DFT results

At the SevenNet-0+D3(BJ) (machine-learned potential) level, aluminum nitride [P6_3/mmc, no. 194] shows an atomic volume of 8.0 Å3/atom. As measured, AlN (P63mc) has a volume of 10.43 Å³/atom (diffraction).

At the RPBE level, ZrHfSn2O6 [P4/mmm, no. 123] (lattice parameters set to Sn2HfTiO6 values) shows a calculated band gap of 1.72 eV.

According to PBE, LiAuTa2O6 [R3] (remark: doubtful) has a hole effective mass (harmonic mean over directions) of 1.464 m₀.

At the PET-OMat-S (machine-learned potential) level, Pt2Ni2GeSi3 [Pm] shows an atomic volume of 14.1 Å3/atom.

According to PBE, TaGa [Cmmm, no. 65] (+1.5% [010] uniaxial strain) has an a-axis lattice constant of 3.545 angstrom, a b lattice parameter of 4.487 angstrom, a c-axis lattice parameter of 4.237 angstrom, a density of 12.35 g/cm³, an average nearest-neighbor distance ⟨dNN⟩ of 2.762 angstrom and a smallest first-neighbour distance of gallium of 2.762 angstrom.

According to PBEsol, GaSc3O6 [R3, no. 146] (+1.5% (11-20) biaxial strain) has an atomic volume of 11.3 Å3/atom.

According to PBE, BeHgS2 [P6_3mc, no. 186] has a calculated minimum direct band gap of 0.841 eV.

At the MACE-MPA-0 (machine-learned potential) level, PtIr [Pm-3m, no. 221] shows an atomic volume of 15.6 Å3/atom.